{"compound": "TiHfS2Se2", "space_group": "Pm", "method": "r²SCAN+rVV10", "remark": "doubtful: the gap is so narrow that the bands may be crossed or inverted", "theoretical smallest direct gap [eV]": 0.224}
{"compound": "wurtzite GaAs(10-10)", "system": "film thickness 3.4 Å", "method": "LDA", "theoretical smallest direct gap [eV]": 1.899, "experiment": "bulk GaAs (zincblende, F-43m): band gap = 1.42 eV (300 K, spectroscopic ellipsometry)"}